Simulation summary

## Mn5C2 (C2/c)
r2SCAN results
enthalpy of formation: 0.20 eV per atom

## RbNa2AgO2 (I4/mmm)
PBEsol results
cell volume per atom: 18.0 Å^3/atom

## zinc selenate (ZnSeO4) (I41/a)
vdW-DF2 results
m_e*: 0.35 m_0

## Mn2CoGe (P4/mmm), -1.5% biaxial strain in the (001) plane
rVV10 results
magnetic moment per atom: 1.27 μ_B/atom
experiment: unstrained Mn2CoGe (F-43m): saturation moment per atom 0.7475 μB (polycrystal, 5 K, SQUID)

## AgMnTiS4 (Imma), +1.5% biaxial strain in the (001) plane
r2SCAN results
theoretical E_gap: 0.00 eV

## Pd6Ni2AuSn3 (C2/m)
PBEsol results
cell volume per atom: 15.3 Å^3/atom

## PbMg2Se2Te (Immm), +2.25% uniaxial strain along [001]
MACE-MPA-0 (machine-learned potential) results
strain energy per atom: 2.754 meV atom⁻¹
uniaxial stress (tension positive): 1.487 GPa

## V3Al (P63/mmc)
PET-OMAD-S (machine-learned potential) results
enthalpy of formation: -0.07 eV per atom

## BaAl4O7 (C2/c), +2.4% uniaxial strain along [001]
r2SCAN results
remark: doubtful
hole effective mass (harmonic mean over directions): 1.996 m_0

## cesium uranyl chloride (Cs2UO2Cl4) (C2/m)
r2SCAN results
min. optical phonon freq. at Γ (imag. as negative): 35.90 cm-1
mean high-frequency relative permittivity: 2.762
directionally averaged long-wavelength refractive index: 1.662
experiment: refractive index 1.614 (at 589 nm, least principal value)

## MnFe2Pt2Ni5 (P4/mmm), +0.5% uniaxial strain along [100]
CHGNet 0.3.0 (machine-learned potential) results
strain energy per atom: 0.082 meV atom⁻¹
uniaxial stress (tension positive): 0.444 GPa

## Sr2Ca2MgCdP4 (Cm), +2% uniaxial strain along [100], other dimensions held
PBEsol results
m_e*: 0.35 m_0